Experiment gives NiAs2O6 (P-31m) an ordered moment of 2.11 μB (for Ni, neutron powder diffraction). Calculations on NiAs2O6 (P-31m, No. 162) with PBE+U yield a largest spin moment on one atom of 1.803 μB.

Measurements on NiO (R-3m) find an ordered moment of 2 μB (rhombohedral, for Ni, neutron diffraction). Calculations on NiO (R-3m, No. 166) with PBE yield a largest spin moment on one atom of 1.351 μB.

With r²SCAN, we obtain for a tantalum dopant on a titanium site (site 1 of 2) in ordered Hf0.25Ti0.75O2 (P2/m, No. 10) (1 in 6) a largest spin moment on one atom of 0.213 μB.

With HSE06, we obtain for MnPtS4 (P2/m, No. 10) a largest spin moment on one atom of 3.517 μB.

Experiment gives FePb2TaO6 (alloy, R3m) an ordered moment of 3.08 μB (for Fe, 10 K, neutron powder diffraction). With RPBE, we obtain for FePb2TaO6 (Fm-3m, No. 225) a largest spin moment on one atom of 4.013 μB.

With SCAN, we obtain for a (0 0 1)-oriented FeGa3 surface (P42/mnm, No. 136) (9.7 Å film) a largest spin moment on one atom of 1.987 μB.

Calculations on a (0 0 1)-oriented rutile VO2 surface (4.2 Å film) with r²SCAN yield a largest spin moment on one atom of 0.880 μB.

Calculations on a niobium dopant on a hafnium site in HfSiC2 (R3m, No. 160) (under +2.25% of biaxial strain in the (0001) plane (on the ordered crystal's own axes), 1 in 7) with PBE yield a largest spin moment on one atom of 0.107 μB.